Simulation summary

Crystal & Symmetry & System & lab value & Method & Result \\
\hline
vacancy-ordered double perovskite cesium zirconium chloride & - & - & - & G₀W₀@r²SCAN & theoretical difference between the direct and fundamental G0W0 band gaps without excitonic effects 0.02 eV \\
NiMoO3 & R3c & - & - & r²SCAN+U & V/N 10.8 Å³ per atom \\
ScCrC2 & P6_3/mmc & - & - & DFT (r2SCAN) & contribution of carbon p states to the DOS at the Fermi energy 0.047 per eV per atom of any kind \\
SrAg4Sb2 & R-3m & - & - & DFT (r2SCAN) & G-modulus 13 GPa; E 36 GPa \\
K2AuP & Cmcm & - & - & G₀W₀@r²SCAN & smallest vertical quasi-particle gap at the G₀W₀ level with an r²SCAN reference 1.86 eV; energy difference between the lowest direct and fundamental quasiparticle gaps (G₀W₀, r²SCAN starting point) 0.02 eV \\
LuPt2Cd & Fm-3m & - & - & DFT (r2SCAN) & formation energy -0.92 eV/atom \\
DyPt2Ga & P6_3/mmc & - & - & DFT (PBE) & mass density 13.61 g/cc; energy above the lowest-energy combination of other phases -9 meV atom⁻¹; density of states at the Fermi level 0.48 per eV per atom \\
Cs4SnF6 & Cm & - & - & rVV10 & magnetization M 0.00 Bohr magnetons per atom \\
ScAgSi & P-62m & - & - & DFT (r2SCAN) & mass density 5.68 g/cc; energy above the lowest-energy combination of other phases 14 meV atom⁻¹; cohesive energy E_c 4.42 eV/atom; density of states at the Fermi level 0.18 per eV per atom \\
Tl2HfBr6 & P4/mnc & - & - & rev-vdW-DF2 & V/N 31.8 Å³ per atom \\
RbCuMnF6 & P-1 & - & - & DFT (r2SCAN) & spin polarisation of the current along its most favourable direction 0.0 %; maximum altermagnetic spin splitting 0.00 eV; average altermagnetic (AM) splitting of opposite-spin bands 0.000 eV \\
CeRh3 & Pm-3m & - & - & DFT (r2SCAN) & K_0 186 GPa \\
NaLaHg2F8 & I422 & ion: F, by: vacancy & - & the learned potential PET-MAD (on structures that it relaxed and DFT didn't) & activation energy for F vacancy hopping (machine-learned force field) 0.17 eV; MLIP migration energy for three-dimensional vacancy-mediated F diffusion 0.31 eV \\
BaGe6 & R-3c & compare: mixture & BaGe6 (Cmcm): volume = 22.73 Å³/atom (293 K, diffraction) & DFT (LDA) & volume V calculated within the local density approximation (LDA) 23.88 Å³ per atom; formation energy in the local density approximation -0.148 eV/atom \\
RbNaCdSe2 & Cccm & - & - & r²SCAN+rVV10 & mass density 4.29 g/cc; energy above the lowest-energy combination of other phases 1 meV atom⁻¹; cohesive energy E_c 2.87 eV/atom \\
FePtOsO6 & P312 & - & - & r²SCAN+U & magnetization M 0.22 Bohr magnetons per atom \\